At the LDA level, InGa2Sb3 (I-4m2) shows an E_f of -0.12 eV atom⁻¹.

At the PBEsol level, CdCoS2Sb2 (#6) (remark: doubtful: it includes the strain energy of another functional's geometry) shows an E_f of -0.25 eV atom⁻¹.

At the r²SCAN level, InLi (#166) shows an E_f of -0.23 eV atom⁻¹.

At the SevenNet-l3i5+D3(BJ) (machine-learned potential) level, HfSiO4 (F-43m) shows an E_f of -3.03 eV atom⁻¹. When HfSiO4 (I41/amd) is measured, the formation enthalpy is -2050 kJ/mol (powder, 298 K, drop solution calorimetry).

According to PBE, ReS2Se2Ti (#6) (remark: doubtful: it includes the strain energy of another functional's geometry) has an E_f of -0.64 eV atom⁻¹.

At the PBEsol level, Br2ClK3 (#156) (P3m1 order with 12% unlike pairs) shows an E_f of -1.86 eV atom⁻¹.

At the MACE-MPA-0 (machine-learned potential) level, RuRhAl2 (Fm-3m) shows an E_f of -0.93 eV atom⁻¹.

According to revPBE, TaCu (P63/mmc) has an E_f of 0.61 eV atom⁻¹.

At the PBE level, Li2TiMoO6 (R3) shows an E_f of -2.39 eV atom⁻¹.

At the PBE+D3(BJ) level, Zn6As3BrCl2 (P31m) shows an E_f of -0.36 eV atom⁻¹.

According to r²SCAN, Hf2TiNb2N5 (Immm) (remark: doubtful: it includes the strain energy of another functional's geometry) has an E_f of -1.59 eV atom⁻¹.

According to PBEsol, GaBP2 (R3m) has an E_f of -0.17 eV atom⁻¹.

According to LDA, Al2GaO6Sc (#146) (remark: doubtful: it includes the strain energy of another functional's geometry) has an E_f of -3.19 eV atom⁻¹.

According to vdW-DF-cx, fluorite TiO2 (Fm-3m) has an E_f of -3.11 eV atom⁻¹. Experiment gives TiO2 (rutile, P42/mnm) a formation enthalpy of -944.75 kJ/mol (298.15 K, oxygen combustion calorimetry).

According to PBE, Ca2CoSi2O7 (P-421m) (spins ferromagnetic) has an E_f of -2.59 eV atom⁻¹.

According to PW91, GaMn3 (#223) (remark: not the ground state; doubtful: it includes the strain energy of another functional's geometry) has an E_f of 0.02 eV atom⁻¹.